{"compound": "TaGaO2", "space_group": "R-3m", "system": "on the lattice of VGaO2", "method": "DFT-PBEsol", "theoretical energy gap [eV]": 0.00}
{"compound": "LaAgSeSO8", "space_group": "P3m1", "system": "(0001) biaxial strain, ε_∥ = +2.4%, ε_⊥ = 0", "method": "HSEsol", "theoretical energy gap [eV]": 4.79}
{"compound": "C4H6N2S4", "space_group": "P-1", "system": "1 GPa", "method": "LC-ωPBE", "theoretical energy gap [eV]": 6.73}
{"compound": "Pd5Si", "space_group": "C2/m", "method": "DFT-PBEsol", "theoretical energy gap [eV]": 0.00}
{"compound": "GaI2", "space_group": "Cm", "method": "DFT-HSE06", "theoretical energy gap [eV]": 3.07}
{"compound": "RuAl2", "space_group": "I4/mmm", "system": "+0.5% uniaxial strain along [001]", "method": "revTPSS", "theoretical energy gap [eV]": 0.00, "measured": "unstrained RuAl2 (Fddd): band gap 0.3 eV (polycrystal, 95% dense, Arrhenius fit of resistivity above 500 K)"}
{"compound": "InB3P4", "space_group": "P-4m2", "method": "DFT (LDA)", "theoretical energy gap [eV]": 0.00}
{"compound": "HgSn3TeSe3", "space_group": "Amm2", "method": "optB88-vdW", "theoretical energy gap [eV]": 0.00}